Calculated properties

[DFT-PBE] L12 Ag3Au (Pm-3m): cell volume per atom = 17.8 Å3/atom
[PET-OMAD-S (machine-learned potential)] B11 ZrAg: cell volume per atom = 19.4 Å3/atom [experiment: volume = 19.85 Å³/atom (diffraction)]
[DFT-PBE] TiGeSi2N4O2 (P1): cell volume per atom = 13.6 Å3/atom
[PET-OMat-S (machine-learned potential)] Ga2AlAs3 (Pm): cell volume per atom = 23.7 Å3/atom
[DFT-PBEsol] InAl2As3 (I-4m2): cell volume per atom = 24.6 Å3/atom
[PET-OMat-S (machine-learned potential)] ZrVZn (Imma): cell volume per atom = 16.9 Å3/atom
[SevenNet-0 (machine-learned potential)] tetragonal BaTiO3 (P4mm): cell volume per atom = 13.6 Å3/atom [experiment: volume = 12.86 Å³/atom (diffraction)]
[DFT-PBEsol] Zr2N (P42/mnm): cell volume per atom = 15.7 Å3/atom